Q: What does DFT (LDA) give for CrS [#194]?
A: The net spin moment is 0.00 μ_B/atom.

Q: What does r2SCAN+D3(BJ) give for Re4S4SeTe3 [Pm]?
A: The theoretical band gap is 0.00 eV.

Task: estimate the DFT (LDA) result for SnMgO2 [#8] (remark: doubtful: it includes the strain energy of another functional's geometry).
Answer: formation energy from the elements -2.14 eV atom⁻¹

Q: What does PET-OMAD-S (machine-learned potential) give for BaTi2SnS6 [#123]?
A: The V/N is 21.0 Å³ per atom.

Q: What does HSE06@PBE give for Pb2GaNbO6 [#123] (+1% equibiaxial strain in (100), other strain components zero)?
A: The theoretical smallest direct gap is 2.816 eV.

Q: What does PET-OMat-S (machine-learned potential) give for ordered W0.25Mo0.75Ru3 [#25] (-3% uniaxial strain parallel to [001])?
A: The E(ε) − E(0) is 11.69 meV/atom and the uniaxial stress σ (positive in tension) is -10.01 GPa.

Q: What does GFN1-xTB (tight binding) give for Ag2Br3 [R-3c]?
A: The mean density of states in a window of roughly ±0.2 eV centred on EF is 1.141 states/eV per atom.

Task: estimate the DFT-PBE result for ordered Ga1.5In0.5O3 [#8].
Answer: crystal density 5.851 g cm⁻³, average nearest-neighbor distance 1.910 angstrom, unit-cell edge length a 12.80 angstrom, lattice parameter b 3.177 angstrom, cell length c 6.010 angstrom and β (conventional cell) 102.9 °

Task: estimate the PET-OMat-S (machine-learned potential) result for CoNiSi [#216].
Answer: bulk modulus B 161 GPa

Q: What does DFT-PBEsol give for IrO2 [P42/mnm] (-3% uniaxial strain along [110])?
A: The lowest zone-center optical phonon frequency (negative if imaginary) is 164.0 cm⁻¹.

Task: estimate the rev-vdW-DF2 result for Al3NSb2 [#71].
Answer: formation energy from the elements -0.18 eV atom⁻¹

In the lab, MoSi2 (I4/mmm) shows a formation enthalpy of -131 kJ/mol (298 K, thermochemical tables).
Task: estimate the AM05 result for β-MoSi2 [#180].
Answer: formation energy from the elements -0.64 eV atom⁻¹

Q: What does DFT-PBEsol give for beta-NaFeO2-type MgSiN2 (+1.2% uniaxial strain parallel to [010])?
A: The V/N is 10.7 Å³ per atom.

Q: What does revPBE+D3 give for ordered Mg0.5Zn0.5O [#31] (-1% uniaxial strain parallel to [010]) (remark: without LO-TO splitting)?
A: The ω_max(Γ) is 535 cm⁻¹.

Task: estimate the SevenNet-0 (machine-learned potential) result for Ca2SbPS6 [#225].
Answer: V/N 22.9 Å³ per atom

Q: What does MACE-MPA-0 (machine-learned potential) give for KBiNb2O6 [Fm-3m]?
A: The formation energy from the elements is -2.20 eV atom⁻¹.

Task: estimate the PET-OMat-S (machine-learned potential) result for GaSc3O6 [R3] (+1% biaxial strain in the (0001) plane).
Answer: V/N 11.6 Å³ per atom

Task: estimate the revPBE result for YSc3O6 [R3] (remark: doubtful: it includes the strain energy of another functional's geometry).
Answer: formation energy from the elements -3.36 eV atom⁻¹

Task: estimate the DFT-PBEsol result for SrTi2HfO6 [#155].
Answer: mean density of states in a window of roughly ±0.2 eV centred on EF 0.443 states/eV per atom, spin polarization ratio near the Fermi energy 30.07 % and highest spin moment of any atom 0.457 μ_B

Task: estimate the PBE+D3 result for Ge5Sn3 [P3m1] (-1% biaxial strain in the (11-20) plane).
Answer: mean density of states in a window of roughly ±0.2 eV centred on EF 0.064 states/eV per atom, E(ε) − E(0) 1.903 meV/atom and mean in-plane normal stress in the tension-positive convention -1.094 GPa

Task: estimate the PBE+D3(BJ) result for Li2AuGe [#216].
Answer: formation energy from the elements -0.56 eV atom⁻¹

Q: What does PET-MAD-S 1.6 (machine-learned potential) give for HfZr3C4 [P4/mmm] (-0.5% biaxial strain in the (001) plane)?
A: The V/N is 12.9 Å³ per atom.

Q: What does DFT-PBEsol give for Ruddlesden-Popper Sr2ZrO4 [#139] (-4.5% equibiaxial strain in (001), other strain components zero)?
A: The E(ε) − E(0) is 70.39 meV/atom and the mean in-plane normal stress in the tension-positive convention is -18.38 GPa.

Task: estimate the DFT-PBEsol result for LiGaGe [#186] (+2% equibiaxial strain in (0001), other strain components zero).
Answer: mean density of states in a window of roughly ±0.2 eV centred on EF 0.107 states/eV per atom, E(ε) − E(0) 6.783 meV/atom and mean in-plane normal stress in the tension-positive convention 3.003 GPa

Task: estimate the GFN1-xTB (tight binding) result for CSi5 [#156].
Answer: bulk modulus B 92 GPa

Task: estimate the DFT-PBE result for RuRhCo2 [C2/m] (+2% biaxial strain in the (100) plane, other dimensions held).
Answer: net spin moment 0.86 μ_B/atom

Task: estimate the DFT-PBEsol result for Cs2Pb2Cl3Br3 [P-4m2] (+1% biaxial strain in the (001) plane).
Answer: strain perpendicular to the (001) plane -0.260 %

Q: What does DFT-PBEsol give for Zr4SiC [#74] (lattice parameters set to Ti4SiC values)?
A: The average nearest-neighbor distance is 2.263 angstrom and the avg. 1NN shell distance (Zr site) is 2.228 angstrom.

Q: What does revPBE give for GeSi2O6 [C222] (remark: doubtful)?
A: The hole effective mass (harmonic mean over directions) is 3.177 m_e.

Task: estimate the DFT-r2SCAN result for MoReS4 [#164].
Answer: mean density of states in a window of roughly ±0.4 eV centred on EF 0.434 states/eV per atom

Task: estimate the r2SCAN+rVV10 result for Mn2BiCl [P-6m2].
Answer: net spin moment 0.00 μ_B/atom

Task: estimate the PBE+D3(BJ) result for Ge3Sn8C3 [#8].
Answer: formation energy from the elements 0.69 eV atom⁻¹